Simulation summary

zinc-blende BP (F-43m), (1 1 0) face, t_film = 6.4 Å
functional: HSE06@PBE
electron affinity (EA): 4.78 eV

Fe, (001)-oriented slab, ≈7 Å thick, Fe → Ti substitution at the outermost Fe sites
functional: RPBE
remark: doubtful
magnetic moment per atom: 1.10 μB per atom

trigonal MoHfSe3Te (P3m1), V(Mo)^0 center, supercell size: 24 atoms
functional: rev-vdW-DF2
average outward displacement of the defect's nearest neighbors: 0.037 Å
maximum host-atom displacement Δr_max: 0.072 Å

rhombohedral Al2GaInO6 (R3)
functional: PBE+rVV10L
calculated largest E_g near the Fermi energy: 2.959 eV
calculated occupied-unoccupied gap: 2.959 eV

I-WCu2S4, two-dimensional (2D) nanosheet, 1-layer
functional: r2SCAN+D3(BJ)
formation enthalpy: -0.48 eV/atom

hexagonal AgPtSr2As2 (P-6m2)
functional: DFT (PBEsol)
elastic modulus C33: 82.54 GPa
elastic modulus C44: 29.13 GPa

LaNbO4 (I41/a)
functional: DFT (PBE)
mean atomic volume: 14.5 A^3/atom
lab value: LaNbO4 (C2/c): volume = 13.85 Å³/atom (diffraction)

SrCaSbI (P4/mmm), (110) surface, 13.2 Å film
functional: DFT (PBEsol)
surface energy per unit area: 0.28 J/m^2